| formula | space group | case | method | remark | result | experimental value |
|---|---|---|---|---|---|---|
| CoCl3 | R-3 | - | rev-vdW-DF2 | doubtful | lattice constant c 16.74 Å | - |
| Al2Te5 | C2/m | - | DFT-PBEsol | doubtful | lattice constant c 5.191 Å | a = 13.593, b = 4.153, c = 9.839 Å (cell quoted from ICSD 78941, on the paper's own axes) |
| SnGeSe2 | R-3m | +3% uniaxial strain along [11-20] | DFT-r2SCAN | - | lattice constant c 40.05 Å; density 5.811 g/cm³; mean distance to the nearest neighbour 2.888 Å; shortest distance from Sn to its first shell of neighbours 2.972 Å; longest distance from Sn to its first shell of neighbours 2.999 Å; mean transverse strain -0.812 % | - |
| PtMn | P4/mmm | +3% biaxial strain in the (100) plane | DFT-PBEsol | - | lattice constant c 3.808 Å; density 14.27 g/cm³; mean distance to the nearest neighbour 2.704 Å; shortest distance from Mn to its first shell of neighbours 2.704 Å; longest distance from Mn to its first shell of neighbours 2.824 Å; strain normal to the (100) plane -1.364 % | unstrained PtMn (P4/mmm): c = 3.67 Å (powder) |
| rhombohedral KO3I | - | - | DFT-r2SCAN | doubtful | lattice constant c 7.860 Å; mean distance to the nearest neighbour 2.044 Å | - |
| HgGeTe | C2/m | - | DFT-PBEsol | - | lattice constant c 4.382 Å; density 7.743 g/cm³; mean distance to the nearest neighbour 2.837 Å; β of the conventional cell 90.46 ° | - |
| Rh2MnTi | P4/mmm | - | DFT-PBEsol | not the ground state; doubtful | lattice constant c 3.337 Å | - |
| GeH2Br2 | C2/m | - | r²SCAN+rVV10 | doubtful | lattice constant c 8.927 Å | - |
| AuLa3N3 | P4/mmm | ε_[100] = +0.75%, uniaxial | DFT-r2SCAN | - | lattice constant c 9.096 Å; density 8.394 g/cm³; mean distance to the nearest neighbour 2.339 Å; shortest distance from N to its first shell of neighbours 2.091 Å; longest distance from N to its first shell of neighbours 2.670 Å; mean transverse strain -0.196 % | - |
| PdAuMn | I4mm | - | DFT-PBEsol | not the ground state; doubtful | lattice constant c 8.753 Å | - |
| SnS2 | R-3m | +2.4% uniaxial strain along [1-100] | HSE06+D3 | - | lattice constant c 18.38 Å; density 4.219 g/cm³; mean distance to the nearest neighbour 2.553 Å; shortest distance from S to its first shell of neighbours 2.553 Å; longest distance from S to its first shell of neighbours 2.593 Å; mean transverse strain -0.553 % | unstrained SnS2 (P-3m1): density = 4.5 g/cm³ (288 to 298 K) |
| CO2 | P4_2/mnm | - | HSE06+D3 | - | lattice constant c 4.817 Å; density 1.613 g/cm³; mean distance to the nearest neighbour 1.162 Å | CO2 (solid, Pa-3): density = 1.6 g/cm³ |
| LaYO3 | R-3 | -1.5% biaxial strain in the (11-20) plane | DFT-HSE06 | - | lattice constant c 15.31 Å; density 5.836 g/cm³; mean distance to the nearest neighbour 2.263 Å; shortest distance from Y to its first shell of neighbours 2.234 Å; longest distance from Y to its first shell of neighbours 2.339 Å; strain normal to the (11-20) plane 1.315 % | - |
| Pb4CdS3Se2 | R3m | +0.75% biaxial strain in the (11-20) plane | DFT-HSE06 | - | lattice constant c 51.88 Å; density 7.505 g/cm³; mean distance to the nearest neighbour 2.927 Å; shortest distance from Cd to its first shell of neighbours 2.776 Å; longest distance from Cd to its first shell of neighbours 2.922 Å; strain normal to the (11-20) plane -0.786 % | - |
| NaVS2 | R3m | -2% uniaxial strain along [11-20] | DFT-PBEsol | not the ground state | lattice constant c 19.88 Å; density 3.256 g/cm³; mean distance to the nearest neighbour 2.515 Å; shortest distance from S to its first shell of neighbours 2.416 Å; longest distance from S to its first shell of neighbours 2.435 Å; mean transverse strain 0.920 % | unstrained NaVS2 (R3m): a = 3.346, c = 21.02 Å (diffraction) |
| LiSc2Mg2 | I4/mmm | under biaxial strain of +3% in the (100) plane | DFT-r2SCAN | - | lattice constant c 19.16 Å; density 2.099 g/cm³; mean distance to the nearest neighbour 3.046 Å; shortest distance from Sc to its first shell of neighbours 3.003 Å; longest distance from Sc to its first shell of neighbours 3.563 Å; strain normal to the (100) plane -2.609 % | - |
| Nb2La2BaO9 | I4/mmm | ε_[100] = -0.5%, uniaxial | DFT-HSE06 | - | lattice constant c 25.16 Å; density 6.264 g/cm³; mean distance to the nearest neighbour 2.113 Å; shortest distance from O to its first shell of neighbours 1.827 Å; longest distance from O to its first shell of neighbours 2.345 Å; mean transverse strain 0.168 % | - |
| C8H6F3NO | P-1 | - | r²SCAN+D3(BJ) | doubtful: two programs disagree under rVV10 | lattice constant c 11.26 Å | - |
| GaIn4N5 | I4/m | ε_[100] = +0.8%, uniaxial | DFT-HSE06 | - | lattice constant c 4.574 Å; density 8.322 g/cm³; mean distance to the nearest neighbour 2.216 Å; shortest distance from N to its first shell of neighbours 2.157 Å; longest distance from N to its first shell of neighbours 2.427 Å; mean transverse strain -0.237 % | - |
| In4Ag3 | C2/m | - | DFT-PBEsol | doubtful | lattice constant c 9.764 Å | - |
| TaAg2LiSe4 | I-4 | ε_[100] = -3%, uniaxial | DFT-HSE06 | - | lattice constant c 11.83 Å; density 5.696 g/cm³; mean distance to the nearest neighbour 2.489 Å; shortest distance from Li to its first shell of neighbours 2.557 Å; longest distance from Li to its first shell of neighbours 2.558 Å; mean transverse strain 1.215 % | - |
| Sc2AsSb | R-3m | under biaxial strain of -0.75% in the (10-10) plane | DFT-r2SCAN | - | lattice constant c 19.75 Å; density 5.233 g/cm³; mean distance to the nearest neighbour 2.791 Å; shortest distance from Sb to its first shell of neighbours 2.911 Å; longest distance from Sb to its first shell of neighbours 2.919 Å; strain normal to the (10-10) plane 0.594 % | - |
| C2H10N2O5 | P21212 | at 2 GPa | r²SCAN+D3(BJ) | doubtful: two programs disagree under rVV10 | lattice constant c 3.453 Å | C2H10N2O5 (P21212): a = 8.025, b = 10.3, c = 3.799 Å (diffraction, on the paper's own axes) |
| 2H-TaSe2 | P63/mmc | -1% uniaxial strain along [11-20] | r²SCAN+D3(BJ) | - | lattice constant c 12.99 Å; density 8.478 g/cm³; mean distance to the nearest neighbour 2.586 Å; shortest distance from Se to its first shell of neighbours 2.586 Å; longest distance from Se to its first shell of neighbours 2.595 Å; mean transverse strain 0.205 % | unstrained TaSe2 (2H, P63/mmc): density = 8.66 g/cm³; unstrained TaSe2 (P63/mmc): a = 3.437, c = 12.8 Å (powder XRD) |